Simulation summary

Al2TaC3 (P-3m1), +2% biaxial strain in the (10-10) plane, other dimensions held / MACE-MPA-0 (machine-learned potential) (remark: without LO-TO splitting) / maximum zone-center phonon frequency (no LO-TO splitting): 576 cm⁻¹
YSrBaAsO$_{6}$ (F$\bar{4}$3m, #216) / PBEsol / shear modulus (VRH average): 80.85 GPa / VRH-averaged elastic modulus E: 206.2 GPa / C$_{11}$: 292.8 GPa / C$_{12}$: 82.74 GPa / C$_{44}$: 67.80 GPa
AlGa$_{3}$NAs$_{3}$ (Pmm2, #25), constrained to the Ga$_{3}$AlNP$_{3}$ lattice / PBEsol (remark: without LO-TO splitting) / maximum zone-center phonon frequency (no LO-TO splitting): 474 cm⁻¹
tantalum zirconium tungsten carbide Ta$_{2}$ZrWC$_{3}$ (R3m, #160) / r2SCAN / near-Fermi-level density of states (DOS, window half-width ≈ 0.2 eV): 0.369 states/eV per atom
cesium rubidium gold antimonide Cs$_{3}$Rb$_{2}$AuSb$_{2}$ (R$\bar{3}$m, #166) / r2SCAN+D3(BJ)-ATM / electron band mass: 0.23 mₑ
molybdenum / LDA / near-Fermi-level density of states (DOS, window half-width ≈ 0.2 eV): 0.642 states/eV per atom / average band velocity magnitude at E$_{F}$: 7.777 10⁵ m/s / unscreened plasma energy averaged over polarisation directions: 8.646 eV / mean ρ$_{0}$ × λ over crystal directions: 6.017 10⁻¹⁶ Ω m²; vs expt.: plasma energy 7.2 eV (295 K, Drude fit); Mo (Im-3m): product of resistivity and mean free path 6.2 10⁻¹⁶ Ω m² (film, 295 K, by Fuchs' model, Fuchs-Sondheimer fit of resistivity against thickness)
MoCs$_{2}$OBr$_{5}$ (I4mm, #107), biaxial ε$_{∥}$ = +1.5%, (001) plane / CHGNet 0.3.0 (machine-learned potential) (remark: without LO-TO splitting) / maximum zone-center phonon frequency (no LO-TO splitting): 804 cm⁻¹
AuIn2 (Fm-3m), -0.75% uniaxial strain along [110] / r2SCAN / near-Fermi-level density of states (DOS, window half-width ≈ 0.2 eV): 0.331 states/eV per atom / average band velocity magnitude at E$_{F}$: 12.10 10⁵ m/s / E(ε) − E(0): 0.047 meV per atom / uniaxial stress σ (positive in tension): -0.268 GPa
3R-tungsten disulfide, -1.6% [1$\bar{1}$00] uniaxial strain / GFN1-xTB (tight binding) (remark: doubtful: it relaxed to a cell whose proportions differ from the given one's by over 8%; without LO-TO splitting) / maximum zone-center phonon frequency (no LO-TO splitting): 449 cm⁻¹; vs expt.: unstrained WS2 (P63/mmc): highest zone-centre phonon 438.3 cm⁻¹ (powder, 300 K, infrared reflectance)
Ca-Zn-In compound Ca$_{2}$ZnIn$_{3}$ (Cm, #8) / SevenNet-0 (machine-learned potential) / heat of formation: -0.42 eV per atom
sodium gallate (R$\bar{3}$m, #166) / PBEsol / computed minimum direct band gap: 3.349 eV
Ti-Co-Ni compound Ti$_{4}$Co$_{7}$Ni (P2/m, #10) / r2SCAN (remark: doubtful: the cell and its end members may not have kept one structure) / energy of mixing ΔE$_{mix}$ (reference states: TiCo$_{2}$ and TiNi$_{2}$, both in space group Fd$\bar{3}$m): 4.320 meV per atom
Mo$_{3}$HfS$_{6}$Te$_{2}$ (P3m1, #156) / rVV10 / lowest ω$_{opt}$(Γ) (< 0 if imaginary): 13.50 cm⁻¹
AlAgCl$_{3}$Br (P1, #1) / r2SCAN+D3(BJ)-ATM / electron band mass: 0.46 mₑ
CuPtAg4 (C2/m) / optB86b-vdW (remark: doubtful: it includes the strain energy of another functional's geometry) / heat of formation: 0.03 eV per atom
Ti3S2Se4 (P-3m1) / TM (remark: doubtful: it includes the strain energy of another functional's geometry) / heat of formation: -1.26 eV per atom